First-principles data

[LDA] ZrSe2 (space group R-3m): volume = 24.4 Å³ per atom
[r²SCAN] tetragonal Ir₆CrMo (space group P4/mmm): volume = 14.2 Å³ per atom
[r2SCAN+D3(BJ)] rhombohedral In₂PtGeO₆ (space group R3): volume = 11.8 Å³ per atom
[PBEsol] FeB-type MnB, under biaxial strain of +1.5% in the (010) plane: volume = 8.3 Å³ per atom [lab value: unstrained MnB (Pnma): volume 8.59 Å³/atom (300 K, diffraction)]
[PET-MAD-S 1.6 (machine-learned potential)] orthorhombic CoMnTi₆ (space group Pmmm): volume = 15.1 Å³ per atom
[MACE-MPA-0 (machine-learned potential)] Mn6FeCo5 (space group Immm): volume = 11.8 Å³ per atom
[r²SCAN] rhombohedral Al₄Ga₃InN₈ (space group R3m): volume = 11.4 Å³ per atom
[PBEsol] baddeleyite-type TiO2 (space group P21/c): volume = 9.5 Å³ per atom [lab value: volume 8.68 Å³/atom (diffraction)]
[HISS] trigonal Pt₉FeMn₂ (space group P-3m1): volume = 14.9 Å³ per atom
[r2SCAN+rVV10] Ge2TeSe (space group P4/mmm), -1% uniaxial strain along [110]: volume = 23.9 Å³ per atom
[r²SCAN] tetragonal Ni₂ScSi₃ (space group I4/mmm): volume = 14.0 Å³ per atom
[PBEsol] tetragonal Ga₄InNaSe₈ (space group P-42m): volume = 26.9 Å³ per atom
[LDA] trigonal Ga₂In₂PSb₃ (space group P3m1), under an applied pressure of 4 GPa: volume = 27.1 Å³ per atom
[PBEsol] Ga3AlAs3Sb (space group R3m): volume = 24.2 Å³ per atom
[PBEsol] rhombohedral Pd₇Nb₆ (space group R-3m): volume = 16.0 Å³ per atom
[r2SCAN+D3(BJ)] monoclinic Pt₂Ta₂HfS₁₀ (space group C2/m), under biaxial strain of +1.5% in the (001) plane: volume = 20.3 Å³ per atom